Calculated properties

DFT-r2SCAN predicts that Ni2In-type Co2Ge (at a pressure of 4.5 GPa) has a lattice constant a of 3.935 Å, a lattice constant c of 4.904 Å, a density of 9.622 g/cm³, a mean distance to the nearest neighbour of 2.332 Å and a mean distance from the Co site to its first shell of neighbours of 2.524 Å. Measurements on Co2Ge (P63/mmc) at ambient pressure find a = 3.914, c = 5.004 Å (X-ray diffraction). Measurements on Co2Ge (hexagonal, P63/mmc) at ambient pressure find a density of 8.91 g/cm³ (theoretical).
DFT-PBE gives the hafnium zirconium titanium nitride HfZrTiN3 (#44) (-1% equibiaxial strain in (001)) a lattice constant a of 3.135 Å, a lattice constant b of 4.435 Å, a lattice constant c of 9.570 Å, a density of 8.976 g/cm³, a mean distance to the nearest neighbour of 2.203 Å and a shortest distance from Zr to its first shell of neighbours of 2.218 Å.
DFT-PBEsol gives bcc In a lattice constant a of 3.722 Å, a density of 7.394 g/cm³ and a mean distance to the nearest neighbour of 3.224 Å. Experiment gives In (I4/mmm) a density of 7.362 g/cm³ (printed as specific gravity).
DFT-PBEsol gives orthorhombic LaScO3 (#62) a lattice constant a of 5.773 Å, a lattice constant b of 8.047 Å, a lattice constant c of 5.642 Å, a density of 5.875 g/cm³, a mean distance to the nearest neighbour of 2.147 Å and a shortest distance from Sc to its first shell of neighbours of 2.089 Å. As measured, LaScO3 (Pnma) has a = 5.791, b = 8.095, c = 5.68 Å (diffraction, on the paper's own axes) and a density of 5.786 g/cm³ (perovskite, from unit-cell volume).
PBE+U predicts that SrCo2As2O8 (#2) has a lattice constant a of 5.723 Å, a lattice constant b of 7.254 Å and a lattice constant c of 9.545 Å. In experiments on it, a = 5.713, b = 6.903, c = 9.417 Å (single crystal, single-crystal X-ray diffraction, on the paper's own axes).
DFT-PBE predicts that CdZnSSe (P3m1) (+1% biaxial strain in the (0001) plane) has a lattice constant a of 4.161 Å, a lattice constant c of 6.712 Å, a density of 4.766 g/cm³, a mean distance to the nearest neighbour of 2.450 Å, a shortest distance from Cd to its first shell of neighbours of 2.560 Å and a longest distance from Cd to its first shell of neighbours of 2.682 Å.
DFT-PBE predicts that a sheet of MoSeTe has a lattice constant a of 3.376 Å, a lattice constant b of 6.067 Å, a mean distance to the nearest neighbour of 2.646 Å and a height between the outermost atoms of 4.199 Å.
PBE+D3(BJ) gives the tantalum tungsten molybdenum selenide Ta2WMoSe8 (#156) (uniaxial [11-20] strain of -0.75%) a lattice constant a of 3.350 Å, a lattice constant c of 25.37 Å, a density of 8.619 g/cm³, a mean distance to the nearest neighbour of 2.558 Å, a shortest distance from Mo to its first shell of neighbours of 2.536 Å and a longest distance from Mo to its first shell of neighbours of 2.543 Å.
DFT-PBEsol gives hcp Cd (#194) a lattice constant a of 2.941 Å, a lattice constant c of 5.638 Å, a density of 8.842 g/cm³, a mean distance to the nearest neighbour of 2.941 Å, a shortest distance from Cd to its first shell of neighbours of 2.941 Å and a longest distance from Cd to its first shell of neighbours of 3.291 Å. Experiment gives Cd (P63/mmc) a = 2.979, c = 5.619 Å (hcp) and a density of 8.64 g/cm³ (hcp, 293 K).
DFT-PBE gives the vanadium chromium oxide V3CrO8 (#12) (+3% equibiaxial strain in (100)) a lattice constant a of 8.806 Å, a lattice constant b of 5.885 Å, a lattice constant c of 4.708 Å, a density of 4.530 g/cm³, a mean distance to the nearest neighbour of 1.927 Å and a shortest distance from O to its first shell of neighbours of 1.901 Å.
PBE+U gives Rb4NiFe2O6 (C2/m) a lattice constant a of 9.684 Å, a lattice constant b of 6.426 Å, a lattice constant c of 8.081 Å and a β of the conventional cell of 91.00 °.
DFT-PBEsol predicts that the titanium tin molybdenum sulfide Ti2SnMoS8 (#12) has a lattice constant a of 11.40 Å, a lattice constant b of 6.747 Å, a lattice constant c of 7.305 Å, a density of 3.955 g/cm³, a mean distance to the nearest neighbour of 2.417 Å and a β of the conventional cell of 122.1 °.
DFT-PBE predicts that intermetallic Fe3Co2Ni (#123) (+1.5% equibiaxial strain in (001)) has a lattice constant a of 2.909 Å, a lattice constant c of 8.210 Å, a density of 8.226 g/cm³, a mean distance to the nearest neighbour of 2.465 Å, a shortest distance from Co to its first shell of neighbours of 2.459 Å and a longest distance from Co to its first shell of neighbours of 2.909 Å.
DFT-PBE predicts that InGa5P5As (P3m1) (-1% uniaxial strain along [0001]) has a lattice constant a of 3.981 Å, a lattice constant c of 19.31 Å, a density of 4.342 g/cm³, a mean distance to the nearest neighbour of 2.395 Å, a shortest distance from Ga to its first shell of neighbours of 2.357 Å and a longest distance from Ga to its first shell of neighbours of 2.465 Å.
DFT-PBEsol predicts that the lithium tantalum niobium oxide Li2TaNbO6 (#146) (-2% equibiaxial strain in (0001)) has a lattice constant a of 5.035 Å, a lattice constant c of 13.97 Å, a density of 6.233 g/cm³, a mean distance to the nearest neighbour of 1.916 Å, a shortest distance from Ta to its first shell of neighbours of 1.901 Å and a longest distance from Ta to its first shell of neighbours of 2.078 Å.
DFT-r2SCAN predicts that Hf2Sn2S7Te (#8) (at a pressure of 6 GPa) has a lattice constant a of 12.46 Å, a lattice constant b of 7.195 Å, a lattice constant c of 7.152 Å, a density of 5.930 g/cm³, a mean distance to the nearest neighbour of 2.527 Å and a shortest distance from Te to its first shell of neighbours of 2.784 Å.
PBE+U predicts that the strontium copper nickel oxide Sr4CuNiO6 (#63) has a lattice constant a of 12.58 Å, a lattice constant b of 5.374 Å and a lattice constant c of 10.73 Å.
PBE+U predicts that intermetallic GdRh2Cu2Ga8 (#69) has a lattice constant a of 5.476 Å, a lattice constant b of 12.36 Å and a lattice constant c of 12.42 Å.
DFT-PBEsol gives NiPdGeSi (#6) (-1% equibiaxial strain in (100)) a lattice constant a of 5.504 Å, a lattice constant b of 3.418 Å, a lattice constant c of 5.857 Å, a density of 8.013 g/cm³, a mean distance to the nearest neighbour of 2.362 Å and a shortest distance from Ni to its first shell of neighbours of 2.363 Å.
DFT-PBEsol predicts that GaAlCO (P3m1) has a lattice constant a of 3.295 Å, a lattice constant c of 5.092 Å, a density of 4.326 g/cm³, a mean distance to the nearest neighbour of 1.915 Å, a shortest distance from Al to its first shell of neighbours of 1.931 Å and a longest distance from Al to its first shell of neighbours of 1.958 Å.
DFT-PBE gives the bismuth nickel oxide BiNiO3 (#161) (spin-unpolarized) a lattice constant a of 5.499 Å, a density of 8.966 g/cm³ and a mean distance to the nearest neighbour of 2.044 Å.
DFT-PBEsol gives the magnesium cadmium telluride MgCdTe2 (#156) (at a pressure of 8 GPa) a lattice constant a of 4.354 Å, a lattice constant c of 7.104 Å, a density of 5.581 g/cm³, a mean distance to the nearest neighbour of 2.655 Å, a shortest distance from Te to its first shell of neighbours of 2.640 Å and a longest distance from Te to its first shell of neighbours of 2.690 Å.
DFT-PBE predicts that Zn2As2O7 (#12) (+0.5% equibiaxial strain in (100)) has a lattice constant a of 6.743 Å, a lattice constant b of 8.655 Å, a lattice constant c of 4.900 Å, a density of 4.718 g/cm³, a mean distance to the nearest neighbour of 1.777 Å and a shortest distance from O to its first shell of neighbours of 1.711 Å.
DFT-PBE gives the scandium indium aluminum nitride ScInAl2N4 (#82) a lattice constant a of 4.726 Å, a lattice constant c of 9.149 Å, a density of 4.385 g/cm³, a mean distance to the nearest neighbour of 1.973 Å, a shortest distance from In to its first shell of neighbours of 2.185 Å and a longest distance from In to its first shell of neighbours of 2.185 Å.
DFT-PBE predicts that AgSbSeTe (#156) (-1% equibiaxial strain in (0001)) has a lattice constant a of 4.193 Å, a lattice constant c of 6.993 Å, a density of 6.802 g/cm³, a mean distance to the nearest neighbour of 2.943 Å, a shortest distance from Se to its first shell of neighbours of 2.912 Å and a longest distance from Se to its first shell of neighbours of 2.949 Å.
DFT-PBEsol gives PdPtGeSi (Pm) a lattice constant a of 5.687 Å, a lattice constant b of 3.575 Å, a lattice constant c of 6.049 Å, a density of 10.86 g/cm³, a mean distance to the nearest neighbour of 2.458 Å and a β of the conventional cell of 90.13 °.
PBE+D3(BJ) predicts that HfSSe (#156) has a lattice constant a of 3.655 Å, a lattice constant c of 5.928 Å, a density of 7.009 g/cm³ and a mean distance to the nearest neighbour of 2.579 Å.
DFT-PBE gives the tin silicide Sn3Si5 (#15) a lattice constant a of 8.362 Å, a lattice constant b of 11.78 Å, a lattice constant c of 9.345 Å, a density of 4.005 g/cm³, a mean distance to the nearest neighbour of 2.461 Å and a β of the conventional cell of 116.5 °.
rev-vdW-DF2 predicts that NbPI (#187) (at a pressure of 0.5 GPa) has a lattice constant a of 3.709 Å, a lattice constant c of 12.52 Å, a density of 5.583 g/cm³, a mean distance to the nearest neighbour of 2.653 Å, a shortest distance from I to its first shell of neighbours of 2.882 Å and a longest distance from I to its first shell of neighbours of 2.882 Å.
DFT-PBEsol predicts that the yttrium scandium indium nitride YSc2In2N5 (#8) (+1% equibiaxial strain in (001)) has a lattice constant a of 10.93 Å, a lattice constant b of 3.311 Å, a lattice constant c of 7.955 Å, a density of 6.336 g/cm³, a mean distance to the nearest neighbour of 2.258 Å and a shortest distance from Y to its first shell of neighbours of 2.322 Å.
DFT-PBEsol gives Zn2SSe (#156) a lattice constant a of 3.883 Å, a lattice constant c of 19.07 Å, a density of 4.835 g/cm³ and a mean distance to the nearest neighbour of 2.362 Å.
DFT-PBEsol predicts that Li4Ag2ZnGe (R3m) has a lattice constant a of 4.374 Å, a lattice constant c of 21.41 Å, a density of 5.358 g/cm³ and a mean distance to the nearest neighbour of 2.643 Å.